At the r2SCAN level, the (100) surface of Cu2FeS3 (Imm2) (slab: large) shows a r²SCAN ΔE_ads(H) of -0.09 eV, a r²SCAN adsorption energy of OH of 0.84 eV and a r2SCAN adsorption energy of H relative to that of OH of -0.94 eV. According to G₀W₀@r²SCAN, orthorhombic BaSiN₂ (No. 64) has a one-shot GW band gap of 4.62 eV. As measured, it has a band gap of 4.1 eV (powder, diffuse reflectance). According to r2SCAN, TaO(AsO4) (Pnma) has an E_f of -2.21 eV/atom. According to r2SCAN, a (10-12) slab of hexagonal Zr₄SiC₃ (No. 194) has a work function Φ of 3.40 eV. According to r2SCAN, a neutral copper vacancy defect (VCu) in triclinic CuBiS (No. 1) has a M_tot(with vacancy) − M_tot(pristine) of 0.00 μB. At the r²SCAN+rVV10 level, Y5Ge4Se14 (C2/m) shows a bulk modulus K of 27 GPa. According to r2SCAN, rhombohedral HfCu₆EuSb₆F₄₂ (No. 148) has a crystallographic density D_x of 4.25 g/cm3, a signed distance to the hull of all other phases (positive above) of 82 meV per atom and a cohesive energy (E_coh) of 3.94 eV/atom. At the r2SCAN level, MgCdBe2S4 (P2221) shows a modulus of elasticity in shear of 36 GPa and a Young's modulus of 92 GPa.